DFT results

| formula | symmetry | system | theory | remark | volume per atom [A^3/atom] | observed |
|---|---|---|---|---|---|---|
| B2 HfRu | Pm-3m | - | DFT (PBEsol) | doubtful | 16.5 | volume 16.90 Å³/atom (diffraction) |
| SnGe2Se3 | P-3m1 | - | DFT (PBEsol) | - | 23.8 | - |
| rhombohedral Sb₂Se₂Te | R3̄m | - | PET-OMat-S+D3(BJ) (machine-learned potential) | - | 28.2 | Sb2Se2Te (R3m): volume 28.79 Å³/atom (diffraction) |
| orthorhombic ordered PbZr₀.₅Ti₀.₅O₃ | Pmm2 | (001) biaxial strain, ε = -1.5% | SevenNet-0 (machine-learned potential) | - | 14.6 | - |
| monoclinic LaTa₃O₉ | C2/m | - | SevenNet-0 (machine-learned potential) | - | 14.4 | LaTa3O9 (Pnma): volume 12.11 Å³/atom (diffraction) |
| SnAsBr | P3m1 | - | optB88-vdW | - | 29.0 | - |
| VO₂(R) | - | (100) biaxial strain, ε = -1.6% | SevenNet-0 (machine-learned potential) | - | 10.3 | unstrained VO2 (P42/mnm): volume 9.77 Å³/atom (diffraction) |
| tetragonal ordered Ge₀.₂₅Si₀.₇₅ | P4̄m2 | (001) biaxial strain, ε = -4.5% | DFT (PBEsol) | - | 19.6 | - |